Calculated properties

At the r2SCAN meta-GGA level, a C_i center in L12 Ni3Si (remark: with a doubt in its output) shows a C binding energy (one added atom) of -1.74 eV. At the r2SCAN+rVV10 level, Ruddlesden-Popper Sr2TiO4 in I4/mmm shows a mass density of 5.06 g/cm3, an E_hull (compound itself excluded from the hull) of -10 meV atom⁻¹ and a cohesive energy E_c of 6.30 eV/atom. When it is measured, the density is 4.7 g/cm³. At the r2SCAN meta-GGA level, Ba3Al3N5 in P-1 shows a bulk modulus B of 102 GPa. At the r2SCAN meta-GGA level, the (001) facet of Ta3Nb2Ru in Imma shows a surface energy per unit area of 2.61 J/m2. At the r2SCAN+rVV10 level, Si2(CN2)N2 in Aea2 shows a mass density of 2.25 g/cm3, an E_hull (compound itself excluded from the hull) of 101 meV atom⁻¹ and a cohesive energy E_c of 6.02 eV/atom. According to HSE06 hybrid DFT, BaSb2O(BO3)2 in P63/m has a calculated electronic band gap of 3.87 eV. According to r2SCAN+U, Mn2V3O8 in C2/m (element: O, face: (3 1 -1)) has a formation energy of a surface O vacancy of 2.99 eV. According to r2SCAN meta-GGA, FeW23N48 in C222 has a maximum local magnetic moment of 1.05 Bohr magnetons, a μ_0M of 0.00 T and an E(lowest non-FM order) − E(FM) of -7 meV per magnetic atom. According to HSE06+D3, Ag3InGa2Te6 in I-4 has a calculated electronic band gap of 1.31 eV. According to r2SCAN meta-GGA, Nb4PTe4 in Pbam has a mass density of 6.05 g/cm3, an E_hull (compound itself excluded from the hull) of -58 meV atom⁻¹, a cohesive energy E_c of 4.98 eV/atom and a total density of states (TDOS) at E_F of 0.32 per eV per atom. According to r2SCAN, Reuss's bound at 300 K, GaAl2P3 in Cc has a r2SCAN-calculated K_Reuss at 300 K of 87.7 GPa. At the r2SCAN meta-GGA level, Cs4SrSn3Se9 in R3 shows an atomic volume of 36.3 A^3/atom. In experiments on it, the volume is 34.71 Å³/atom (293 K, diffraction).